Calculated properties

1. CuBS2 [I-42d]: DFT-r2SCAN ε<sub>s</sub> 9
2. Cs2K2OI2 [I4/mmm]: HLE16 conduction-band effective mass 0.47 m_e
3. BaSrOsH<sub>6</sub> [#216]: MS1 V/N 14 Å3/atom
4. HfAl<sub>2</sub> [#191]: vdW-DF3-opt2 calculated E<sub>g</sub> 0.0 eV
5. Sr<sub>3</sub>Sc<sub>2</sub>O<sub>5</sub>Se [#123]: HSE06+BSE real part of the complex refractive index at 589 nm with excitonic effects 2.228
6. Ti<sub>3</sub>GaC [#63]: MACE-MPA-0 (machine-learned potential) V/N 14 Å3/atom
7. NbSi [#198]: OFR2 N(E) within ~0.2 eV of E<sub>F</sub> 0.497 states/eV per atom
8. ordered Cd<sub>0.75</sub>Zn<sub>0.25</sub>Te [#215]: DFT-PBEsol (remark: without LO-TO splitting) ω<sub>max</sub>(Γ) 166 cm-1
9. TaIr [P4/mmm]: vdW-DF3-opt1 V/N 16 Å3/atom [measured: TaIr (Pmma): volume 15.47 Å³/atom (diffraction)]
10. SrGeF6 [Fm-3m], -1.2% biaxial strain in the (111) plane: rev-vdW-DF2 strain energy per atom 0.727 meV/atom, average in-plane stress (tensile positive) -0.398 GPa
11. B<sub>2</sub>PSb [#160]: DFT (LDA) V/N 14 Å3/atom
12. half-Heusler TiPtGe [#216]: DFT-r2SCAN birefringence Δn (n<sub>e</sub> − n<sub>o</sub>) 0.000
13. Ba<sub>2</sub>IrO<sub>6</sub> [#225]: DFT (LDA) N(E) within ~0.2 eV of E<sub>F</sub> 0.591 states/eV per atom
14. YVN<sub>2</sub> [#166]: DFT-HSE06 wavenumber of the lowest-lying optical phonon at the Brillouin zone centre (negative if imaginary) 127.0 cm-1
15. Sb<sub>2</sub>OSe<sub>2</sub> [#36]: r²SCAN+D3(BJ)-ATM (remark: doubtful: it includes the strain energy of another functional's geometry) formation energy per atom -0.5 eV/atom
16. γ-GeSi<sub>2</sub>N<sub>4</sub>, P = 7.5 GPa: DD-r²SCANH calculated lowest direct bandgap 5.441 eV
17. Sc<sub>2</sub>Zr<sub>2</sub>CoNiZn<sub>2</sub> [#107], P = 2 GPa: WC (remark: doubtful: the average over energy may be far from the value at the Fermi level itself, and can even change the other way) N(E) within ~0.2 eV of E<sub>F</sub> 0.828 states/eV per atom
18. CsRbV<sub>2</sub>N<sub>4</sub> [#216]: RPA@r²SCAN formation energy per atom -0.7 eV/atom
19. ordered Hf<sub>0.75</sub>Ti<sub>0.25</sub>O<sub>2</sub> [#71]: TM V/N 12 Å3/atom
20. Ag<sub>2</sub>Sb [#225]: r²SCAN+D3(BJ)-ATM calculated E<sub>g</sub> 0.0 eV
21. Pt2Ag2Zn [I4/mmm]: PET-OMat-S (machine-learned potential) (remark: without LO-TO splitting) ω<sub>max</sub>(Γ) 207 cm-1
22. MnCo<sub>2</sub>Pb<sub>3</sub> [#65], in the MnCo<sub>2</sub>Sn<sub>3</sub> lattice: DFT-HSE06 (remark: doubtful: it relaxed to a cell whose proportions differ from the given one's by over 8%; without LO-TO splitting) ω<sub>max</sub>(Γ) 257 cm-1
23. CaMgAsCl [R-3m], at 3 GPa: rVV10 wavenumber of the lowest-lying optical phonon at the Brillouin zone centre (negative if imaginary) 84.49 cm-1
24. ScZrRuCo [#216]: PET-OMat-S (machine-learned potential) B<sub>0</sub> 144 GPa
25. SrNi<sub>2</sub>In<sub>2</sub> [#139]: DFT (LDA) V/N 20 Å3/atom
26. MgZr<sub>4</sub>Cu [#123]: BEEF-vdW V/N 21 Å3/atom
27. CaZn<sub>2</sub>H<sub>3</sub>O<sub>3</sub>F<sub>3</sub> [#8]: DFT-r2SCAN max. Γ phonon freq. (computed cell) 3553 cm-1, enthalpy of mixing ΔH<sub>mix</sub> from the R3m end members CaHOF and ZnHOF 4.611 meV/atom
28. LiAlTe2 [I-42d]: DFT-PBEsol (remark: without LO-TO splitting) ω<sub>max</sub>(Γ) 336 cm-1
29. Ga<sub>4</sub>PAs<sub>2</sub>Sb [#82]: DFT-PBEsol (remark: without LO-TO splitting) ω<sub>max</sub>(Γ) 334 cm-1
30. TiW<sub>3</sub>Si<sub>8</sub> [#47]: HSE12s calculated E<sub>g</sub> 0.0 eV
31. PtGe<sub>2</sub> [#58], [001] axis strained uniaxially by +2.4%: DFT-r2SCAN (remark: without LO-TO splitting) ω<sub>max</sub>(Γ) 244 cm-1
32. Sr<sub>3</sub>ZnCuO<sub>5</sub> [#44]: PBEsol+DMFT (remark: doubtful: the k-mesh, or the interpolation on it, may be too coarse) maximum long-time d-shell magnetic moment in the paramagnetic phase 0.041 μB, mass enhancement m*/m 1.154